Calculated properties

Compound & Space group & Case & Method & Remark & Result & experiment \\
\hline
beta-lithium aluminide & - & under 7.5 GPa pressure & PBEsol & - & calculated band gap 0.00 eV & LiAl (NaTl type, Fd-3m) at ambient pressure: band gap 0 eV (metallic, no gap) \\
cubic columbium carbide & - & - & WC & - & elastic constant C44 174.1 GPa; Poisson's ratio (Hill average) 0.225; longitudinal speed of sound in a polycrystal 8.761 km/s; transverse speed of sound in a polycrystal 5.221 km/s; elastic Debye temperature 771.9 K & C44 150 GPa (rock salt, single crystal), Poisson's ratio 0.22 (cubic, 293 K), Debye temperature 790 K (calorimetric, T³ term of the low-temperature heat capacity) \\
tetragonal TiVO4 & P-42_1m, no. 113 & uniaxial strain ε = -3% along [110] & PBEsol & - & magnetic moment 0.17 μB per atom & - \\
GeBiSbS4 & - & two-dimensional structure, both in-plane lattice constants changed by +1.6% & LAK & doubtful & ionization energy 6.23 eV & - \\